First-principles data

[r2SCAN+rVV10] Mn3ReO6 (P21/c) (remark: not the ground state; doubtful): maximum site-projected spin moment = 4.245 μB [observed: ordered moment = 4.5 μB (for Mn, the largest, on the perovskite's A sites, at 10 K, by neutron diffraction, on a powder)]
[vdW-DF-C09] Zr10Ga6N (P-31m), neutral vacancy on the zirconium sublattice (VZr) (site 3 of 3), calculated in a cell of 34 atoms: electronic DOS in a window of about ±0.4 eV centered on the Fermi energy = 0.837 states/eV per atom
[r²SCAN] Ga3AlNAs3 (Pmm2), neutral antisite gallium on the aluminum sublattice (GaAl), 32-atom simulation cell, with respect to the elemental phases: E_form = 1.0 eV
[HSE06] PbS2, (010) film, about 10 Å thick, with Sn for the outermost Pb: calculated lowest direct band-gap energy E_dir = 0.990 eV
[HSE06] FePt5 (P4/mmm), (1 1 0) surface, film 7.7 angstroms in thickness (remark: doubtful): electronic DOS in a window of about ±0.2 eV centered on the Fermi energy = 0.463 states/eV per atom
[MGGAC] PtPdAgB (R3m), (11-20) surface, film 9.2 angstroms in thickness: work function Φ = 4.6 eV
[LDA] Li2PbF6 (P-31m), (11-20) surface, film 5.0 angstroms in thickness: calculated bandgap = 2.6 eV
[GGA-PBEsol] rock-salt TaC, copper substitutional on tantalum (CuTa), 1-in-16 replacement (remark: doubtful): ΔE_sub = 4.7 eV
[r²SCAN] ZrRhAu (I4mm): E_form = -0.7 eV atom⁻¹
[PET-MAD-S 1.6 (machine-learned potential)] Y4AgAl3 (P4/mmm): bulk modulus B = 62 GPa
[MS2] Lu3Al5O12 (Ia-3d), Hf substituting for Lu, 1 in 12 (remark: doubtful: it includes the strain energy of another functional's geometry): ΔE_sub = 2.4 eV
[r²SCAN] Pd3Bi2S2 (I213), neutral vacancy on the bismuth sublattice (VBi), 28-atom simulation cell, with respect to the elemental phases: E_form = 0.9 eV
[r²SCAN] CaTiSb2 (R-3m), Nb substituting for Ti, 1 in 7: ΔE_sub = 1.1 eV
[r²SCAN] SrNi2Si2N (I4/mmm): electronic DOS in a window of about ±0.2 eV centered on the Fermi energy = 0.325 states/eV per atom
[PBEsol+SOC] HfAuN (R-3m), Ag substituting for Au, 1 in 8: ΔE_sub = 0.5 eV
[LDA] FeCo2Ni5 (Cmmm) (remark: doubtful: it includes the strain energy of another functional's geometry): Co3Ni5–Fe3Ni5 mixing energy (Cmmm endmembers as reference) = 5.122 meV/atom